Computed values

SOGGA predicts that the (10-10) surface of Fe5Sn (P-3m1) (14.2 Å film) has a net magnetization of 2.05 μ_B/atom. MVS predicts that Ba2LaRuO6 (No. 2) (remark: not the ground state) has a max. atomic spin moment ms of 2.200 μ_B. Measurements on it find an ordered moment of 1.96 μB (powder, for Ru, neutron diffraction). HSE06 predicts that the Lu2Te3 (010) surface (No. 70) (11.9 Å thick film) has a calculated electronic band gap of 1.57 eV. r²SCAN predicts that the neutral arsenic vacancy (V_As) in MoPAs (No. 12) (36-atom simulation cell) has a mean outward NN displacement Δr around the defect of 0.000 Å and a maximum host-atom displacement of 0.163 Å. HSE06 gives a barium-on-potassium substitution (Ba_K) in K2Sc2As2O (No. 139) (1 out of 10) (remark: doubtful: it includes the strain energy of another functional's geometry) a substitutional energy of -1.01 eV. r²SCAN gives the Mg3PdGa2Al3 (10-10) surface (No. 189) (11.9 Å thick film) (remark: doubtful) a work function φ of 4.07 eV. r2SCAN+SOC gives the YZr5N6 (010) surface (No. 12) (14.6 Å thick film) a work function φ of 2.59 eV. GGA-PBEsol predicts that the Ti3S (010) surface (No. 63) (9.2 Å thick film) has a surface formation energy of 2.20 J/m². HSE06 gives YHfIr2 (No. 123) a calculated electronic band gap of 0.00 eV. r²SCAN predicts that a neutral indium antisite on the antimony site (In_Sb) in In2AsSb (No. 26) (32-atom simulation cell, with respect to the elemental phases) has a defect formation energy of 1.60 eV. optPBE-vdW gives a neutral Co vacancy in FeRh2Co (I-4m2) (32-atom cell) (remark: doubtful) a net spin magnetization integrated over the cell of 30.16 μ_B. r2SCAN+D3(BJ) gives the (100) surface of InGa4As4Sb (Imm2) (8.3 Å film) an ionization potential (IP) of 4.92 eV. WC gives Ga4NP2As (No. 25) a calculated largest energy gap near the Fermi level of 0.214 eV and a calculated occupied-unoccupied gap of 0.214 eV. MS-PBEl gives the TiSiC2 (100) surface (No. 115) (14.3 Å thick film) a calculated min. direct gap of 0.803 eV. TM predicts that L10 VPt has an electronic DOS in a window of about ±0.2 eV centered on the Fermi energy of 0.675 states/eV per atom and an average vF of 4.653 10⁵ m/s. HSE06 predicts that the La2Ru2Al (100) surface (No. 71) (6.0 Å thick film) has a work function φ of 3.00 eV. r2SCAN+D3(BJ) gives a barium-on-strontium substitution (Ba_Sr) in SrCa2ZnN (No. 47) (1 out of 6) an electronic DOS in a window of about ±0.4 eV centered on the Fermi energy of 0.661 states/eV per atom. HSE06 gives the neutral titanium vacancy (V_Ti) (6-fold site) in Ti3ZnC2 (No. 194) (48-atom simulation cell, with respect to the elemental phases) (remark: doubtful: it includes the strain energy of another functional's geometry) a defect formation energy of 8.15 eV. HSE06 predicts that Ga substituting for Al (13-fold site) in Mn2FeAl3 (P4/mmm) (1 in 12) (remark: doubtful: it includes the strain energy of another functional's geometry) has a substitutional energy of 0.30 eV. GGA-PBEsol gives Bi2ScAlO6 (R3) an electron effective mass of 0.56 m₀. r2SCAN+SOC gives the Nb4WGe3 (101) surface (No. 140) (11.4 Å thick film) an electronic DOS in a window of about ±0.2 eV centered on the Fermi energy of 0.464 states/eV per atom. SG4 gives a sheet of InGeTe3 (P-31m) (2 layers) (remark: doubtful) a reciprocal of the direction-averaged inverse hole effective mass of 0.213 m₀. r2SCAN+rVV10 gives a nanosheet of Hf3S2SeTe3 (No. 157) (2L) an electron affinity (EA) of 4.73 eV. SevenNet-l3i5 (machine-learned potential) gives Sc8AlIn3Se4 (No. 166) an incompressibility of 80 GPa.